Co₂B (dicobalt boride) [I4/mcm] by PBEsol → density of states within about 0.2 eV of the Fermi level 1.047 states/eV per atom, spin polarisation near the Fermi level -49.25 %, largest spin moment on one atom 0.950 μB [experimental value: ordered moment = 0.8 μB (tetragonal CuAl2-type, for Co)]
ZrTi₂Se₅Te [P3m1] by LDA → density of states within about 0.2 eV of the Fermi level 0.278 states/eV per atom
BiK₃As₆Se₁₂ [P-3] by HSE06 → formation energy -0.49 eV per atom
Bi3SbS3 [P21/m] by revM06 → calculated smallest direct gap 2.377 eV
HfC12 [Fm-3m] by PET-OMAD-S (machine-learned potential) → volume 6.7 Å³ per atom
GaAs₅Se₆Te₃ [P3m1] by MACE-MPA-0+D3(BJ) (machine-learned potential) (remark: without LO-TO splitting) → highest zone-center phonon frequency 242 cm⁻¹
ZrSe₃ (zirconium triselenide) [P2₁/m] by r2SCAN+rVV10 → calculated band gap 0.69 eV [experimental value: optical gap = 1.25 eV (ZrSe3 type)]
AlIrNbLi [P-42m], +1.6% (100) biaxial strain, out-of-plane dimension fixed by HSEsol → density of states within about 0.4 eV of the Fermi level 0.127 states/eV per atom, energy relative to the unstrained cell 9.195 meV/atom, mean in-plane stress, positive in tension 6.168 GPa